Simulation summary

compound & space group & system & method & remark & result & experiment \\
\hline
lonsdaleite silicon & - & biaxially strained by -0.5% in the (10-10) plane & HSE06@PBE & - & theoretical band gap 0.92 eV & unstrained Si (4-layer polytype, P63/mmc): band gap 1.2 eV (optical transmission) \\
ZnHg2Te3 & C2, no. 5 & - & SevenNet-0+D3(BJ) (machine-learned potential) & doubtful: it relaxed to a cell whose proportions differ from the given one's by over 8% & formation energy -0.16 eV/atom & - \\
boron nitride & P6_3/mmc, no. 194 & atoms initially in the NiAs-type arrangement & GFN1-xTB (tight binding) & - & energy relative to the Fmm2 structure 1863 meV/atom & - \\
LiSbSe2 & Cm, no. 8 & - & GW (G0W0 from PBE) & doubtful: the gap is so narrow that the bands may be crossed or inverted & theoretical band gap 0.11 eV & - \\